First-principles data

1. Ag1 Cu1 I2 (space group P-4m2, No. 115): MS2 E_form -0.2 eV per atom
2. Mg3Hf2O7 (space group Cmc21), +3% biaxial strain in the (001) plane: LAK theoretical VBM–CBM gap 4.8 eV
3. Cl3 Cs1 Cu2 (space group Cmcm, No. 63): GLLB-SC hole effective mass (harmonic mean over directions) 2.982 m_e
4. Nb (space group Im-3m): DFT-PBEsol density of states within about 0.2 eV of the Fermi energy 1.488 states/eV per atom, average electron speed at the Fermi level 5.758 10⁵ m/s
5. C1 N2 Nb1 W2 (space group P-6m2, No. 187): DFT-PBEsol (remark: without LO-TO splitting) highest optical phonon frequency at Γ 702 1/cm
6. K2 O7 Si2 V1 (space group C2/c, No. 15): DFT-r2SCAN largest single-site spin moment (m_max) 1.000 μB
7. Ru2CoNiSi8 (space group Cm), -2% uniaxial strain along [001]: DFT-PBEsol density of states within about 0.4 eV of the Fermi energy 0.301 states/eV per atom, energy relative to the unstrained structure 3.185 meV atom⁻¹, σ (uniaxial, tension positive) -3.742 GPa
8. Ga4 S1 Se2 Te1 (space group P3m1, No. 156), -3.6% (0001) biaxial strain: GW (G0W0 from PBE) theoretical smallest direct gap 1.415 eV
9. HgAl3 (space group P-6m2): DFT (LDA) (remark: doubtful) average electron speed at the Fermi level 10.60 10⁵ m/s
10. Ag3 Pd1 (space group Pnnm, No. 58): DFT-r2SCAN (remark: doubtful: it includes the strain energy of another functional's geometry) E_form -0.1 eV per atom
11. In3AlAs3Sb (space group R3m): PET-OMat-S (machine-learned potential) (remark: without LO-TO splitting) highest optical phonon frequency at Γ 300 1/cm
12. Al5 Ru1 W2 (space group P4/mmm, No. 123): DFT-PBEsol lattice parameter a 3.797 Å, unit-cell parameter c 8.184 Å, calculated density 8.494 g cm⁻³, mean NN distance 2.685 Å
13. GeSi2N4 (space group Imma), +0.8% biaxial strain in the (001) plane: DFT-PBE (remark: without LO-TO splitting) highest optical phonon frequency at Γ 869 1/cm
14. FeSbS (space group P21/c): DFT-HSE06 theoretical smallest direct gap 1.724 eV
15. Pd1 Zn1 (space group R-3m, No. 166): vdW-DF-cx density of states within about 0.2 eV of the Fermi energy 0.374 states/eV per atom
16. Al1 Au1 I1 P1 (space group R3m, No. 160): LDA (VWN) density of states within about 0.2 eV of the Fermi energy 0.366 states/eV per atom, average electron speed at the Fermi level 4.980 10⁵ m/s
17. Ga1 In1 Sb2 (space group P3m1, No. 156), +1% strain applied along the [1-100] axis: DFT-PBE theoretical VBM–CBM gap 0.0 eV [measured: unstrained Ga0.5In0.5Sb (alloy, F-43m): band gap = 0.43 eV]
18. Mg4 N8 Si2 Sn1 Zr1 (space group P1, No. 1): revTPSS average volume per atom 12 Å³/atom
19. Li3NbO4 (lithium orthoniobate) (space group Pnma, No. 62), in the unit cell of Li3VO4: DFT (LDA) electron band mass 4.39 m_e
20. Al2 Bi1 La1 O6 (space group P4/nbm, No. 125): DFT-r2SCAN E_form -3.0 eV per atom
21. MnPS3 (manganese phosphorus trisulfide) (space group C2/m, No. 12), +0.5% (001) biaxial strain: vdW-DF net spin moment 0.0 μB/atom
22. K6 Se4 Zn1 (space group P6_3mc, No. 186): DFT-r2SCAN electron band mass 0.32 m_e
23. O5 Sr2 W1 (space group Pnma, No. 62): DFT-PBE theoretical VBM–CBM gap 2.8 eV [measured: O5 Sr2 W1 (Pna21): band gap = 4.0 eV (powder, UV-vis diffuse reflectance)]
24. S4 Ti1 W1 (space group Imma, No. 74), at a pressure of 5 GPa: DFT-PBEsol density of states within about 0.4 eV of the Fermi energy 0.461 states/eV per atom